Formula & Symmetry & Functional & Enthalpy of formation [eV atom⁻¹] & lab value \\
\hline
ClCs2GeI3 & Cmc2_1 & r²SCAN+rVV10 & -1.33 & - \\
barium rhenium oxide (BaRe2O8) & R-3 & r2SCAN & -2.19 & - \\
zirconium molybdenum sulfide (Zr3Mo2S10) & P312 & r²SCAN+rVV10 & -1.46 & - \\
Zr6ZnBi2 intermetallic & P-62m & r2SCAN & -0.41 & - \\
sodium niobium oxide (Na3NbO4) & I-43m & r2SCAN & -2.43 & - \\
SbP & R3m & r2SCAN & 0.10 & - \\
lithium molybdenum phosphide (LiMoP) & F-43m & r2SCAN & -0.27 & - \\
CeTi2O6 & C2/m & r²SCAN+rVV10 & -3.50 & formation enthalpy -2949 kJ/mol (298 K, oxide melt drop solution calorimetry) \\
cesium rubidium chloride (CsRbCl2) & Fm-3m & r2SCAN & -2.21 & - \\
lead bismuth telluride (PbBiTe4) & P-3m1 & r²SCAN+rVV10 & -0.25 & - \\
cadmium aluminum tin phosphide (CdAl2SnP4) & I-42m & r2SCAN & -0.45 & - \\
cesium potassium arsenide (CsK2As) & Fm-3m & r²SCAN+rVV10 & -0.48 & - \\